DFT results

At the HSE06 level, Ge3TeSe2 in P3m1, no. 156 shows a calculated band gap of 0.80 eV.

According to r2SCAN, TiTaN in P4/nmm, no. 129 has a calculated band gap of 0.00 eV.

According to r2SCANh, Cu16Cd8Si8TeSe24S7 in Cm, no. 8 has a calculated band gap of 1.55 eV.

At the r2SCANh level, Be8Cd8Si16BiAs31 in P1, no. 1 shows a calculated band gap of 1.76 eV.

Experiment gives LiInS2 (orthorhombic, Pna21) a band gap of 3.57 eV (direct). According to HSE06 with spin-orbit coupling, LiInS2 in P3m1 has a calculated band gap of 3.21 eV.

As measured, CuGaSe2 (I-42d) has a band gap of 1.7 eV (experimental value quoted from Samanta). According to HSE06, CuGaSe2 in Pna21, no. 33 has a calculated band gap of 1.50 eV.

According to evGW0, Si2(CN2)N2 in Aea2, no. 41 has a calculated band gap of 7.42 eV.

At the r2SCAN+rVV10 level, Bi(N3)3 in R-3 shows a calculated band gap of 2.86 eV.

Experiment gives Sb2Te2Se (R-3m) a band gap of 0.34 eV (296 K, optical transmission). At the HSE06 level, tetradymite-type Sb2Te2Se shows a calculated band gap of 0.35 eV.

According to r2SCAN, Nb2B in I4/mcm, no. 140 has a calculated band gap of 0.00 eV.

According to HSE06, Sr8Sb4OF2 in I4/mmm, no. 139 has a calculated band gap of 1.54 eV.

According to r2SCAN, YMn2Si2 in I4/mmm, no. 139 has a calculated band gap of 0.00 eV.

According to HSE06, Bi4Mn3ScO12 in C2 has a calculated band gap of 2.22 eV.

According to HSE06, Ba2GeSe4 in Pnma, no. 62 has a calculated band gap of 2.23 eV.

According to DD-r2SCANH with spin-orbit coupling, ZnAlAsS in R3m has a calculated band gap of 2.54 eV.

According to HSE06+D3, CuHg2AlSe4 in I-4, no. 82 has a calculated band gap of 0.99 eV.